DFT results

PET-OMat-S (machine-learned potential) predicts that BaCr₂Sb₂S (P4/mmm, tetragonal) has a cell volume per atom of 25.3 Å^3/atom.
PBE gives Y₆ScInN₈ (C2/m, monoclinic) a cell volume per atom of 14.1 Å^3/atom.
r2SCAN predicts that BaY2Ta2O9 (I4/mmm) (at 4 GPa) has a cell volume per atom of 13.3 Å^3/atom.
PBEsol gives cubic perovskite strontium zirconate (+2% biaxial strain in the (111) plane) a cell volume per atom of 14.4 Å^3/atom. Experiment gives unstrained SrZrO3 (Pnma) a volume of 13.79 Å³/atom (diffraction).